Computed values

| Formula | Space group | Case | Method | Remark | Highest optical phonon frequency at Γ [cm⁻¹] | experiment |
|---|---|---|---|---|---|---|
| AgCd2InS4 | I-42m | (001) biaxial strain, ε = -3% | LDA | without LO-TO splitting | 326 | - |
| Mo2Si3C5 | R3m | (0001) biaxial strain, ε = +1% | PET-OMat-S (machine-learned potential) | without LO-TO splitting | 813 | - |
| In4Ga2P3Sb3 | Pmm2 | - | r2SCAN | without LO-TO splitting | 314 | - |
| AgTeF6 | Fm-3m | +1.6% biaxial strain in the (111) plane | PBEsol | without LO-TO splitting | 454 | - |
| MgCo2P2 | I4/mmm | - | SevenNet-l3i5 (machine-learned potential) | without LO-TO splitting | 438 | - |
| SrCoZn6 | P4/mmm | - | PBEsol | without LO-TO splitting | 237 | - |
| scandium sesquioxide | R-3 | using the In2O3 cell parameters | PBEsol | without LO-TO splitting | 556 | unstrained Sc2O3 (Ia-3): highest zone-centre phonon 669 cm⁻¹ (powder, Raman) |
| K2AgIrCl6 | P-3m1 | - | HSE06 | without LO-TO splitting | 323 | - |
| SnPb2SiO8 | P2/m | - | PBEsol | without LO-TO splitting | 805 | - |
| NaCN | Pnma | - | HSE06 | without LO-TO splitting | 2195 | - |
| BaSrAg2P2 | P-3m1 | - | PBEsol | without LO-TO splitting | 240 | - |
| PoTeSe4 | P2/m | shear strain of +1.8% between the [100] and [010] directions | LDA | without LO-TO splitting | 210 | - |
| Cs4TlI4Cl | I4 | uniaxial [100] strain of -0.8% | PET-OMAD-S (machine-learned potential) | without LO-TO splitting | 111 | - |
| In4NP2As | R3m | at 6 GPa | PET-MAD-S 1.6 (machine-learned potential) | without LO-TO splitting | 550 | - |
| Ag2ZnSiS4 | I-4 | - | HSE06 | without LO-TO splitting | 504 | - |
| Zn2Sb2O7 | C2/m | - | SevenNet-0 (machine-learned potential) | without LO-TO splitting | 850 | - |
| CrFe4 | I4/mmm | - | PET-OMat-S (machine-learned potential) | without LO-TO splitting | 295 | - |
| Zr4CoAg | P4/mmm | - | EAM (force field) | without LO-TO splitting | 213 | - |
| CsRbGeCl4 | I4mm | - | LDA | without LO-TO splitting | 215 | - |
| Ca2Ag2Al | Immm | - | PBEsol | without LO-TO splitting | 266 | - |
| CaAs2 | P21/m | - | SevenNet-0 (machine-learned potential) | doubtful: it relaxed to a cell whose proportions differ from the given one's by over 8%; without LO-TO splitting | 232 | - |
| RbK4CuO2Se | P4/mmm | - | r2SCAN+D4 | without LO-TO splitting | 642 | - |
| Sc3Ni2Zn | P4/mmm | (100) biaxial strain, ε = +2.4% | PET-OMat-S (machine-learned potential) | without LO-TO splitting | 243 | - |
| ZrN | P-62m | +1.2% biaxial strain in the (0001) plane | r2SCAN | without LO-TO splitting | 659 | - |
| aluminium(II) oxide | I4/mmm | - | PBEsol | without LO-TO splitting | 657 | - |
| CsRbMg3SiAs4 | P2 | shear strain of +3% between the [010] and [100] directions | r2SCAN | without LO-TO splitting | 379 | - |
| MnGaGe | P4/nmm | uniaxial [100] strain of -0.8% | PBEsol | without LO-TO splitting | 279 | - |
| rock salt indium mononitride | - | uniaxial [111] strain of +0.5% | HSE06 | without LO-TO splitting | 277 | InN (F-43m): highest zone-centre phonon 457 cm⁻¹ (film, Raman scattering) |
| L12 Pt3Ga | - | - | HSE06 | without LO-TO splitting | 200 | - |
| LaLuZrGa2 | I-4m2 | under 8 GPa pressure | PET-OMat-S (machine-learned potential) | without LO-TO splitting | 250 | - |
| Cs3H2F | Immm | - | PBEsol | without LO-TO splitting | 614 | - |
| Ba2V2Se2OF2 | I4/mmm | uniaxial [100] strain of -0.75% | SevenNet-0 (machine-learned potential) | not the ground state; without LO-TO splitting | 232 | - |